DFT (r2SCAN) run on RhTa [P4/nmm] finished: density = 14.71 g/cm³, nearest-neighbor distance averaged over all atoms = 2.614 Å, unit-cell edge length a = 3.260 Å, cell length c = 6.032 Å, mean bond length between the Rh site and its 14 nearest neighbours = 2.933 Å
DFT (PBEsol) run on InAgSe [Cmcm] finished: density = 6.922 g/cm³, nearest-neighbor distance averaged over all atoms = 2.756 Å, unit-cell edge length a = 3.862 Å, lattice parameter b = 18.01 Å, cell length c = 4.161 Å, mean bond length between the Ag site and its 14 nearest neighbours = 3.377 Å
r2SCAN+D3(BJ) run on YLuGa2Te6 [Cm] finished: density = 5.801 g/cm³, nearest-neighbor distance averaged over all atoms = 2.697 Å, unit-cell edge length a = 22.43 Å, lattice parameter b = 4.237 Å, cell length c = 7.041 Å, conventional unit-cell parameter β = 90.19 °
DFT (r2SCAN) run on CsGaS2-mC16 [C2/c] finished: density = 3.507 g/cm³, nearest-neighbor distance averaged over all atoms = 2.639 Å, unit-cell edge length a = 7.501 Å, lattice parameter b = 12.34 Å, cell length c = 5.924 Å, conventional unit-cell parameter β = 112.9 °; vs observed: a = 7.388, b = 12.128, c = 5.899 Å (monoclinic KFeS2 type, chains, single crystal, 293 K, single-crystal XRD, on the paper's own axes)